First-principles data

With HSE06, we obtain for NaNbS6 [Cc] a computed band gap Eg of 2.50 eV.

Calculations on Ni(CN)2 [Fmm2] with HSE06 yield a computed band gap Eg of 4.46 eV. As measured, Ni(CN)2 (I41/amd) has a band gap of 2.0 eV (powder, diffuse reflectance edge).

With HSE06, we obtain for RbSCN [R3m] a computed band gap Eg of 5.16 eV.

With HSE06, we obtain for NaAl(CO3)2 [R-3] a computed band gap Eg of 6.85 eV.